DFT results

crystal & symmetry & method & result & observed \\
\hline
LaSc3TaCN4 & C2/m & r²SCAN & K$_0$ 157 GPa & - \\
Na$_3$Li$_4$Ag$_2$As$_3$ & Cc & r2SCAN+rVV10 & shear modulus G 26 GPa; elastic modulus (E) 65 GPa & - \\
I$_{7}$In$_{2}$K$_{2}$RbTl$_{2}$ & I4/mmm, No. 139 & HSE & formation enthalpy -1.06 eV atom⁻¹ & - \\
ZrTaC$_2$ & R$\bar{3}$m & r²SCAN & area-averaged γ of the equilibrium crystal shape (ECS) 1.67 J/m²; Wulff area fraction of the main facet family 100 %; flatness of the minimum-surface-energy crystal shape 1; elongation of the equilibrium crystal habit 1.01; equilibrium crystal shape (ECS) sphericity Ψ 0.81; E$_{form}$ (5 nm NP) -0.712 eV atom⁻¹ & - \\
TaPt$_2$ & Pnma & r²SCAN & atomic volume 15.9 A^3/atom & TaPt2 (Cmcm): volume 15.90 Å³/atom (diffraction) \\
Mg$_3$Zn$_{12}$GeF$_{32}$ & C2 & r2SCAN+rVV10 & atomic volume 11.3 A^3/atom & - \\
Mg$_2$NbN$_3$ & P2$_1$/c & r²SCAN & shear modulus G 133 GPa; elastic modulus (E) 315 GPa & - \\
TiW$_2$Cr$_2$Co$_5$Ge$_5$ (010) & Imm2 & RPBE & nitrogen adsorption energy calculated with the RPBE functional -0.32 eV & - \\